According to PW91, N2 W1 Zr1 (R$\bar{3}$m, No. 166) has a DOS near E$_{F}$ (about ±0.2 eV) of 0.475 states/eV per atom and a Fermi velocity averaged over the Fermi surface of 6.030 10⁵ m/s.

According to r²SCAN, Ag1 Al1 Cd2 Te4 (Amm2, No. 38) has a formation energy per atom of -0.47 eV/atom.

At the PET-MAD-S 1.6 (machine-learned potential) level, Cu1 S1 Se1 Tl1 (Pmm2, No. 25) shows a min. optical phonon freq. at Γ (imag. as negative) of 45.33 cm^-1.

Experimentally, In3P2Sb (alloy, F-43m) has a highest zone-centre phonon of 295 cm⁻¹ (film, room-temperature Raman scattering). According to DFT-LDA, In3P2Sb (I-4m2) (remark: without LO-TO splitting) has a maximum zone-center phonon frequency (no LO-TO splitting) of 308 cm^-1.

According to GGA-PBE, MgW (Cmmm) has a DOS near E$_{F}$ (about ±0.2 eV) of 0.537 states/eV per atom.

According to DFT-LDA, Mn1 Te2 Zn1 (P$\bar{3}$m1, No. 164) (remark: not the ground state; without LO-TO splitting) has a maximum zone-center phonon frequency (no LO-TO splitting) of 166 cm^-1.

In the lab, CuAlO2 (rhombohedral, R-3m) at ambient pressure shows a density of 5.104 g/cm³ (X-ray). At the GGA-PBE level, copper aluminum oxide (R3m, No. 160) (at 1.5 GPa) shows a lattice constant a of 3.124 Å, a ρ of 4.462 g/cm^3, a mean distance to the closest neighbouring atom of 1.839 Å and an average distance from the Al site to its 4 nearest neighbors of 1.837 Å.

At the GGA-PBE level, InGaS3 (R3c) (+0.8% biaxial strain in the (0001) plane) shows a lattice constant a of 6.497 Å, a c-axis length of 17.23 Å, a ρ of 4.441 g/cm^3, a mean distance to the closest neighbouring atom of 2.444 Å, a shortest S–X distance (X in the first shell) of 2.407 Å and a maximum distance from S to its first-shell neighbors of 2.705 Å.

According to GGA-PBEsol, F3 Li1 V1 (R$\bar{3}$, No. 148) (-1.5% biaxial strain in the (0001) plane) has a lattice strain perpendicular to the (0001) planes of 1.152 %.

According to GGA-PBE, a sheet of MnBr2 (on the lattice of MnCl2) has a min. optical phonon freq. at Γ (imag. as negative) of 80.08 cm^-1.

At the PET-OMat-S (machine-learned potential) level, L12 TiPd$_{3}$ shows an incompressibility of 168 GPa.

At the SevenNet-0 (machine-learned potential) level, Ga2 O2 Se1 (I4/mmm, No. 139) shows a formation energy per atom of -1.11 eV/atom.

At the PET-OMAD-S (machine-learned potential) level, Pb1 Te2 Zn1 (R3m, No. 160) shows a mean atomic volume of 35.7 Å^3/atom.

Experiment gives unstrained TaC (face-centred cubic, Fm-3m) a = 4.455 Å. Experiment gives unstrained TaC (fcc, Fm-3m) a density of 14.5 g/cm³. At the GGA-PBEsol level, B1 tantalum carbide (+1.5% uniaxial strain along [111]) shows a lattice constant a of 4.453 Å, a ρ of 14.52 g/cm^3, a mean distance to the closest neighbouring atom of 2.227 Å, a shortest C–X distance (X in the first shell) of 2.227 Å, a maximum distance from C to its first-shell neighbors of 2.227 Å and a mean ε$_{trans}$ of -0.426 %.

At the r²SCAN level, Ru2 Ti1 W1 (P4/mmm, No. 123) (-1.5% biaxial strain in the (001) plane) shows a lattice strain perpendicular to the (001) planes of 1.743 %.

At the Stillinger-Weber (force field) level, Zn2SSe (P3m1) (+1.5% uniaxial strain along [11-20]) (remark: without LO-TO splitting) shows a maximum zone-center phonon frequency (no LO-TO splitting) of 444 cm^-1.

In experiments on K2S (Fm-3m), the volume is 33.65 Å³/atom (diffraction). According to GGA-PBE, antifluorite potassium sulfide has a mean atomic volume of 34.7 Å^3/atom.

According to GFN1-xTB (tight binding), AgCuCl2 (P3m1) (+1.2% biaxial strain in the (0001) plane) (remark: doubtful) has an orientationally averaged effective hole mass (harmonic average) of 3.877 m_e.

At the GGA-PBE level, Cd5 Mg1 S3 Se3 (P3m1, No. 156) (-1.5% biaxial strain in the (0001) plane, other dimensions held) shows a strain-induced change in total energy of 5.124 meV per atom and an average of the two in-plane principal stresses (tension taken as positive) of -1.793 GPa.

At the GGA-PBEsol level, ordered Ga$_{0.5}$Al$_{0.5}$N (P3m1, No. 156) (-2% biaxial strain in the (0001) plane) shows an electron effective mass m* of 0.25 m_e.

According to GGA-PBEsol, HfSn3O8 (Cmmm) has a ρ of 7.471 g/cm^3, a mean distance to the closest neighbouring atom of 2.068 Å, a lattice constant a of 6.759 Å, a unit-cell parameter b of 6.780 Å, a c-axis length of 6.428 Å and an average distance from the Sn site to its 6 nearest neighbors of 2.075 Å.

According to GGA-PBE, Co3 Ga10 Sc2 (P4/mbm, No. 127) has a magnetization M of 0.00 μB per atom.

According to PBE+D3(BJ), Ga4TeSe2S (P3m1) has a min. optical phonon freq. at Γ (imag. as negative) of 22.83 cm^-1.

At the GGA-PBE level, Li1 Na2 S3 (Amm2, No. 38) (+1% biaxial strain in the (001) plane) shows a calculated E$_{g}$ (direct) of 1.614 eV.

As measured, GaAs (F-43m) has a shear modulus of 48.7 GPa, a Young's modulus of 120.4 GPa (zincblende, isotropic polycrystal average), a C11 of 122.1 GPa (298 K), a C12 of 53.4 GPa (cubic, 298 K) and a C44 of 59.4 GPa (zincblende, single crystal, pure). At the GGA-PBEsol level, gallium arsenide shows a shear modulus (VRH average) of 43.24 GPa, a Young's modulus (Voigt–Reuss–Hill average) of 107.5 GPa, a single-crystal elastic constant C11 of 109.7 GPa, a single-crystal elastic constant C12 of 49.57 GPa and a single-crystal elastic constant C44 of 55.18 GPa.

At the GFN1-xTB (tight binding) level, Sn2GeSi (P-4m2) (+1% uniaxial strain along [110]) shows a mean atomic volume of 28.0 Å^3/atom.

According to GFN1-xTB (tight binding), Mo3 S8 V1 (Imm2, No. 44) (+0.5% uniaxial strain along [001]) (remark: doubtful: it relaxed to a cell whose proportions differ from the given one's by over 8%) has a calculated band gap E$_{g}$ of 0.00 eV.

Experiment gives ZrSi (Pnma) a = 6.993, b = 3.784, c = 5.3 Å (powder, Debye-Scherrer XRD, on the paper's own axes) and a density of 5.56 g/cm³ (B27 orthorhombic). According to GGA-PBEsol, α-zirconium monosilicide (Pnma, No. 62) has a lattice constant a of 6.948 Å, a unit-cell parameter b of 3.775 Å, a c-axis length of 5.280 Å, a ρ of 5.723 g/cm^3, a mean distance to the closest neighbouring atom of 2.589 Å and a min. NN distance for Zr of 2.719 Å.

According to r²SCAN, As3N5 (Imm2) has a maximum distance from As to its first-shell neighbors of 1.884 Å.

At the GGA-PBEsol level, zincblende zinc sulfide (F$\bar{4}$3m, No. 216) (-1% uniaxial strain along [111]) shows a strain-induced change in total energy of 0.811 meV per atom and a uniaxial stress (tension positive) of -1.219 GPa.

According to PET-OMat-S+D3(BJ) (machine-learned potential), Ga2 In1 N3 (P$\bar{3}$m1, No. 164) has a mean atomic volume of 10.6 Å^3/atom.

At the HSE level, Ga1 O3 Sc1 (P6$_{3}$/mmc, No. 194) shows a calculated E$_{g}$ (direct) of 4.805 eV.